Simulation summary

When ScTiN2 (space group P4/mmm) (at 15 GPa) is calculated with PET-OMat-S (machine-learned potential), the V/N is 9.9 Å³/atom.
We ran vdW-DF-C09 on zinc monoxide (ZnO) (space group P63/mmc) (remark: doubtful: it relaxed to a cell whose proportions differ from the given one's by over 8%) and found that its V/N is 12.6 Å³/atom. In the lab, ZnO (P63mc) shows a volume of 11.90 Å³/atom (293 K, diffraction).
We ran SevenNet-0 (machine-learned potential) on In2GaP3 (space group I-4m2) (-3% biaxial strain in the (001) plane) and found that its V/N is 23.7 Å³/atom.
When Bi2 Cu1 O6 Ti1 (space group P4mm) is calculated with PBE+D3(BJ), the V/N is 13.3 Å³/atom.
We ran PET-MAD-S 1.6 (machine-learned potential) on Pb2SSe (space group P2/m) and found that its V/N is 28.1 Å³/atom.
We ran PET-OMAD-S (machine-learned potential) on In3AsSb2 (space group P3m1) and found that its V/N is 32.4 Å³/atom.
When Ge4 Si5 Sn1 (space group R3m) (biaxially strained by +0.8% in the (0001) plane) is calculated with GGA-PBE, the V/N is 23.4 Å³/atom.
We ran CHGNet 0.3.0 (machine-learned potential) on W3MoO12 (space group Pmmm) (+0.5% uniaxial strain along [100]) and found that its V/N is 14.4 Å³/atom.
We ran optB88-vdW on face-centered cubic lanthanum metal and found that its V/N is 35.9 Å³/atom. As measured, it has a volume of 37.03 Å³/atom (diffraction).
When K2Sn2Se5 (space group C2/c) is calculated with r²SCAN, the V/N is 30.6 Å³/atom.
When O6 Pb2 Sn1 Ti1 (space group P4mm) (6 GPa) is calculated with GGA-PBEsol, the V/N is 12.5 Å³/atom.
When Hg6 Mo1 (space group Fm-3m) is calculated with RPBE, the V/N is 24.1 Å³/atom.
We ran GGA-PBE on Ge1 O6 Si2 (space group C222) (12 GPa) and found that its V/N is 13.6 Å³/atom.
When AlWMo (space group Imm2) (at 4 GPa) is calculated with GGA-PBE, the V/N is 15.5 Å³/atom.
We ran GGA-PBEsol on sodium iron trifluoride (NaFeF3) (space group Cmcm) and found that its V/N is 11.5 Å³/atom. Experiment gives it a volume of 11.95 Å³/atom (300 K, diffraction).
When In4Ga2P3As3 (space group Cm) (-2.25% uniaxial strain along [001]) is calculated with MACE-MPA-0 (machine-learned potential), the V/N is 25.9 Å³/atom.